The V_{P}^× defect (site 2 of 4) in ordered Ga0.75Al0.25P (P3m1) (simulation box of 32 atoms) was studied in PBE+D3(BJ), where its theoretical widest band gap in the vicinity of the Fermi level equals 0.416 eV and its theoretical energy separation between the highest filled and lowest empty states equals 0.000 eV.

MgZnSn2O6 (R3) was studied in PBEsol, where its theoretical widest band gap in the vicinity of the Fermi level equals 1.920 eV and its theoretical energy separation between the highest filled and lowest empty states equals 1.920 eV.

Within PBE0, the Cl_{S} defect in ordered GaSe0.5S0.5 (P-6m2) (substituted fraction x = 1/8) is found to have a theoretical widest band gap in the vicinity of the Fermi level of 0.673 eV and a theoretical energy separation between the highest filled and lowest empty states of 0.000 eV.

Within HSE06@PBE, a neutral S vacancy (site 2 of 3) in Mo2S3Se (P-6m2) (36-atom cell) is found to have a theoretical widest band gap in the vicinity of the Fermi level of 0.615 eV and a theoretical energy separation between the highest filled and lowest empty states of 0.615 eV. When Mo2S3Se (alloy, P63/mmc) is measured, the optical gap is 1.79 eV (1 layer, photoluminescence).

Within LDA, Li2HfO3 (C2/m) is found to have a theoretical widest band gap in the vicinity of the Fermi level of 3.963 eV and a theoretical energy separation between the highest filled and lowest empty states of 3.963 eV.

The Ga_{Se}^× defect in a sheet of ordered GaTe0.5Se0.5 (simulation box of 36 atoms) was studied in HSEsol, where its theoretical widest band gap in the vicinity of the Fermi level equals 0.900 eV, its net magnetic moment of the simulation cell (spin only) equals 1 μB and its max. atomic spin moment m_s equals 0.151 μB.

The V_{Ga}^× defect in Ga2Al2GeO8 (C2/m) (simulation box of 26 atoms) was studied in r2SCAN, where its theoretical widest band gap in the vicinity of the Fermi level equals 2.756 eV and its theoretical energy separation between the highest filled and lowest empty states equals 0.588 eV.

The V_{Ga}^× defect in ordered Ga0.5Al0.5Sb (P3m1) (simulation box of 36 atoms) was studied in r2SCAN, where its theoretical widest band gap in the vicinity of the Fermi level equals 0.493 eV and its theoretical energy separation between the highest filled and lowest empty states equals 0.000 eV.

gallium mononitride (GaN) was studied in WC, where its theoretical widest band gap in the vicinity of the Fermi level equals 1.703 eV and its theoretical energy separation between the highest filled and lowest empty states equals 1.703 eV. In the lab, GaN (P63mc) shows a band gap of 3.45 eV (298 K, direct).

A sheet of Sn3S4Se2 was studied in HSE06, where its theoretical widest band gap in the vicinity of the Fermi level equals 1.894 eV and its theoretical energy separation between the highest filled and lowest empty states equals 1.894 eV.

A neutral Bi vacancy in demicheleite-(I) (BiSI) (Pnma) (24-atom cell) was studied in HSE06@PBE, where its theoretical widest band gap in the vicinity of the Fermi level equals 1.016 eV, its theoretical energy separation between the highest filled and lowest empty states equals 0.539 eV, its net magnetic moment of the simulation cell (spin only) equals 1.001 μB and its max. atomic spin moment m_s equals 0.121 μB. Experiment gives undoped BiSI (Pnma) a band gap of 1.63 eV (band-edge photoluminescence peak at room temperature).

A neutral Ga-on-Al antisite (site 2 of 2) in GaAl2InO6 (R3) (40-atom cell) was studied in LDA, where its theoretical widest band gap in the vicinity of the Fermi level equals 3.120 eV and its theoretical energy separation between the highest filled and lowest empty states equals 3.120 eV.

ordered CdS0.5Se0.5 (P3m1) was studied in PBEsol+D3(BJ), where its theoretical widest band gap in the vicinity of the Fermi level equals 0.648 eV and its theoretical energy separation between the highest filled and lowest empty states equals 0.648 eV.

Within r2SCAN0, SrPbTi2O6 (Pmm2) is found to have a theoretical widest band gap in the vicinity of the Fermi level of 4.394 eV and a theoretical energy separation between the highest filled and lowest empty states of 4.394 eV. In the lab, Pb0.5Sr0.5TiO3 (alloy) shows an optical gap of 3.55 eV (film).

Within PBE, SiGe3N4O2 (P1) is found to have a theoretical widest band gap in the vicinity of the Fermi level of 3.092 eV and a theoretical energy separation between the highest filled and lowest empty states of 3.092 eV.

Within HSE06, carborundum (SiC) (I-4m2) (-1.2% biaxial strain in the (001) plane) is found to have a theoretical widest band gap in the vicinity of the Fermi level of 2.144 eV and a theoretical energy separation between the highest filled and lowest empty states of 2.144 eV. Experimentally, unstrained SiC (phase not stated) has a band gap of 2.3 eV (298 K, one of two polymorphs).

Within SCAN, the Sn_{In} defect in Li2In2SeS3 (C2) (doped with 25% tin) is found to have a theoretical widest band gap in the vicinity of the Fermi level of 1.518 eV and a theoretical energy separation between the highest filled and lowest empty states of 0.000 eV.

GaIn2P2As (P3m1) was studied in mBJ, where its theoretical widest band gap in the vicinity of the Fermi level equals 1.525 eV and its theoretical energy separation between the highest filled and lowest empty states equals 1.525 eV.

Within PBEsol, the Sn_{Sb} defect in LiCaSb (P4/nmm) (+1% biaxial strain in the (001) plane (indexed on the ordered cell), 1 in 8) is found to have a theoretical widest band gap in the vicinity of the Fermi level of 0.499 eV and a theoretical energy separation between the highest filled and lowest empty states of 0.000 eV.

The V_{S}^× defect in Ga2S2Te (I41md) (simulation box of 30 atoms) was studied in PBE, where its theoretical widest band gap in the vicinity of the Fermi level equals 1.420 eV and its theoretical energy separation between the highest filled and lowest empty states equals 1.420 eV.

Within HSE06@PBE, a 2D slab of gallium monoselenide (GaSe) is found to have a theoretical widest band gap in the vicinity of the Fermi level of 2.955 eV and a theoretical energy separation between the highest filled and lowest empty states of 2.955 eV.

Within HSE06, the V_{Sn}^× defect (site 2 of 2) in LiSbSn2O6 (R3) (simulation box of 30 atoms) is found to have a theoretical widest band gap in the vicinity of the Fermi level of 1.342 eV and a theoretical energy separation between the highest filled and lowest empty states of 1.342 eV.

Within PBE+U, tetragonal lead(II) titanate (P4mm) is found to have a theoretical widest band gap in the vicinity of the Fermi level of 2.604 eV and a theoretical energy separation between the highest filled and lowest empty states of 2.604 eV.

La substituting for Mg in MgZnO2 (Cm) (under -2% of biaxial strain in the (10-10) plane ({211} on the underlying cubic axes), 25% La) was studied in AM05, where its theoretical widest band gap in the vicinity of the Fermi level equals 1.142 eV and its theoretical energy separation between the highest filled and lowest empty states equals 0.000 eV. Experimentally, Mg0.5Zn0.5O (alloy) has a band gap of 4.5 eV (film).

Within rSCAN, the F_{O} defect in cuprite (red copper oxide) (substituted fraction x = 1/8) is found to have a theoretical widest band gap in the vicinity of the Fermi level of 0.356 eV and a theoretical energy separation between the highest filled and lowest empty states of 0.000 eV. Measurements on undoped Cu2O (cuprite, Pn-3m) find a band gap of 2.17 eV.

Within r2SCAN+rVV10, LiCH3S3 (Pna21) is found to have a theoretical widest band gap in the vicinity of the Fermi level of 2.672 eV and a theoretical energy separation between the highest filled and lowest empty states of 2.672 eV.

The In_{B}^× defect (site 2 of 2) in InGaB2N4 (I-4) (simulation box of 32 atoms) was studied in HSE06@PBE, where its theoretical widest band gap in the vicinity of the Fermi level equals 3.456 eV and its theoretical energy separation between the highest filled and lowest empty states equals 3.456 eV.

A neutral N interstitial in Ga5ScN6 (R3) (24-atom cell) was studied in HSE06, where its theoretical widest band gap in the vicinity of the Fermi level equals 1.726 eV, its theoretical energy separation between the highest filled and lowest empty states equals 1.726 eV, its net magnetic moment of the simulation cell (spin only) equals 1 μB and its max. atomic spin moment m_s equals 0.317 μB.

Within SCAN, a neutral O interstitial in Tl3Br2I (P-6m2) (24-atom cell) is found to have a theoretical widest band gap in the vicinity of the Fermi level of 2.075 eV and a theoretical energy separation between the highest filled and lowest empty states of 2.075 eV.

Within r2SCAN, cadmium aluminum oxide (CdAl2O4) (I41/amd) is found to have a theoretical widest band gap in the vicinity of the Fermi level of 3.238 eV and a theoretical energy separation between the highest filled and lowest empty states of 3.238 eV.

Within PBEsol, the V_{O}^× defect (site 1 of 4) in YScSi2O7 (C2) (simulation box of 33 atoms) is found to have a theoretical widest band gap in the vicinity of the Fermi level of 2.806 eV and a theoretical energy separation between the highest filled and lowest empty states of 2.806 eV.

Within HSE06@PBE, a neutral Se-on-S antisite in MoSSe (P-6m2) (under +2% of biaxial strain in the (0001) plane, 24-atom cell) (remark: doubtful: the step to a band edge, which was taken from another method's bands, may not hold here) is found to have a theoretical widest band gap in the vicinity of the Fermi level of 1.010 eV and a theoretical energy separation between the highest filled and lowest empty states of 1.010 eV. In the lab, MoSSe (P3m1) shows a band gap of 1.96 eV (film, 1 layer, 13 K, scanning tunnelling spectroscopy).